Simulation summary

orthorhombic GeSe, +0.5% strain applied along the [010] axis
functional: rVV10
volume: 25.1 Å³/atom
experiment: unstrained GeSe (Pnma): volume = 22.91 Å³/atom (diffraction)

In5GaAs2Sb4 [Cm]
functional: r2SCAN+D3(BJ)
energy of formation: -0.24 eV/atom

Ga3AsSb2 [Imm2]
functional: mBJ
theoretical band gap: 0.78 eV

SrPbSn2O6 [R3], +0.8% uniaxial strain along [0001]
functional: HSE06
theoretical band gap: 3.69 eV

La2CuAu [Amm2]
functional: PBEsol
density of states within about 0.2 eV of the Fermi level: 0.881 states/eV per atom
mean Fermi velocity: 3.036 10⁵ m/s
Drude plasma energy (mean over directions): 3.252 eV
resistivity times mean free path, ρλ (mean over directions): 17.92 10⁻¹⁶ Ω m²

Al2O3 [Cmc21], biaxial ε∥ = +3%, (001) plane
functional: HSE06
theoretical band gap: 5.74 eV
experiment: unstrained Al2O3 (sapphire, R-3c): band gap = 9.0 eV

InGa5As6 [P31m]
functional: GFN1-xTB (tight binding)
lowest optical phonon at the zone centre (negative if imaginary): 40.40 cm⁻¹

CaMg2Ag3 [P4/mmm]
functional: optPBE-vdW
remark: without LO-TO splitting
top optical phonon: 212 cm-1

beta-PtO2, -3% strain applied along the [001] axis
functional: HSE06
lattice constant a: 4.582 Å
lattice constant b: 4.532 Å
lattice constant c: 3.029 Å
density: 11.99 g/cm³
mean distance to the nearest neighbour: 1.984 Å
shortest distance from O to its first shell of neighbours: 1.984 Å
experiment: PtO2 (Pnnm): a = 4.484, b = 4.539, c = 3.136 Å (experimental value quoted from Range et al. 1987, on the paper's own axes); unstrained PtO2 (phase not stated): density = 10200 kg/m³ (298 K)

Cs2S [Fm-3m]
functional: HSE06
volume: 45.5 Å³/atom
experiment: Cs2S (Pnma): volume = 39.93 Å³/atom (diffraction)

Ba2Sc2O5 [P4/mmm]
functional: LAK
theoretical smallest direct gap: 1.892 eV

Ta7Mo [Cmmm], biaxial ε∥ = -2.4%, (010) plane
functional: PBEsol
volume: 17.0 Å³/atom